Calculated properties

formula; space group; case; theory; remark; result; measured
NbTaGe; Fmmm; +2% strain along [001], no Poisson relaxation; DFT-r2SCAN; without LO-TO splitting; ω_max(Γ) 290 cm⁻¹; -
AlIrRuTi; F4̄3m; -; DFT-PBEsol; -; V/N 13.7 Å^3/atom; -
BiTlLi₂Br₆; R3̄; -; DFT-r2SCAN; -; E_f -1.34 eV/atom; -
Al₃CuIr₄; P4/mmm; -; HSE12s; -; N(E) within ~0.2 eV of E_F 0.197 states/eV per atom; -
V2TiWS8; Pmm2; -; DFT-PBEsol; -; "N(E) within ~0.4 eV of E_F 0.491 states/eV per atom; spin polarization near the Fermi level 14.86 %; maximum spin magnetic moment on a single atom 0.987 Bohr magnetons"; -
D03 AlFe₃; -; biaxial ε_∥ = +1.2%, (111) plane; DFT-HSE06; -; "N(E) within ~0.2 eV of E_F 0.390 states/eV per atom; spin polarization near the Fermi level -38.25 %; maximum spin magnetic moment on a single atom 2.998 Bohr magnetons; E_strain -5.600 meV atom⁻¹; avg. in-plane stress (+ = tension) -0.819 GPa"; unstrained AlFe3 (D03, Fm-3m): ordered moment = 2.14 μB (for Fe, the other Fe site, not Fe1)
AlGaPbTe₄; P4/nbm; -; revTPSS; -; electron effective mass m* 0.08 m₀; -
CdPbSe₂; P4/nmm; -; GAM; -; lowest optical phonon frequency at Γ (imaginary shown as negative) -66.31 cm⁻¹; -
KNa₂PO₄; I4̄2m; -; vdW-DF3-opt1; -; calculated E_g^dir 4.561 eV; -
Ba₃Br₅Cl; Amm2; -; optB88-vdW; -; electron effective mass m* 0.49 m₀; -
V2CGe; P63/mmc; -; DFT-PBEsol; -; "phonon-limited in-plane resistivity ρ_ab at 300 K 20.44 μΩ-cm; phonon-limited resistivity along the c axis at 300 K 29.09 μΩ-cm; total EPC strength λ 0.442; electron mean free path at 300 K 4.922 nm"; resistivity = 36 μΩ cm (300 K), resistivity = 21 μΩ cm (295 K)
PtMo₃Nb₄; Pmmm; -; r2SCAN+D3(BJ)-ATM; -; V/N 16.6 Å^3/atom; -
AuPd; P3̄m1; -; DFT-HSE06; -; "N(E) within ~0.2 eV of E_F 0.592 states/eV per atom; average Fermi velocity 5.267 10⁵ m/s"; -
α-nitrogen (N); -; at 4.5 GPa; HSE06+D3; doubtful: two programs disagree under rVV10; lowest optical phonon frequency at Γ (imaginary shown as negative) 20.54 cm⁻¹; -
VHfBr₆; P3̄1m; -; PET-OMat-S+D3(BJ) (machine-learned potential); -; E_f -1.46 eV/atom; -
WPtBaO₆; P312; -; DFT-PBEsol; -; ε_s 14.4; -
Cd₃MgTe₂SSe; Pm; -; MS1; -; electron effective mass m* 0.13 m₀; -
Sn₃S₂Se₄; P3m1; -1% uniaxial deformation along [0001]; SevenNet-l3i5+D3(BJ) (machine-learned potential); without LO-TO splitting; ω_max(Γ) 298 cm⁻¹; -
BiInSr; P3m1; -; DFT-r2SCAN; -; V/N 35.2 Å^3/atom; -
CsScO2; P63/mmc; -; DFT (LDA); -; "lowest optical phonon frequency at Γ (imaginary shown as negative) 51.58 cm⁻¹; one-third of the trace of the high-frequency dielectric tensor 4.708; isotropically averaged refractive index n(λ → ∞) 2.170; optical birefringence (extraordinary minus ordinary) -0.095"; -
ZrTi3Te8; R-3m; -; WC; doubtful; N(E) within ~0.4 eV of E_F 0.484 states/eV per atom; -
Zr₂HfCa₃N₆; C2/m; -; SOGGA; -; E_f -1.68 eV/atom; -
Nb₃TaC₂Sb₂; P3m1; -; DFT-HSE06; -; calculated energy band gap 0.00 eV; -
Ga₄Pb₃CaO₁₀; P1; -; DFT-r2SCAN; -; V/N 13.3 Å^3/atom; -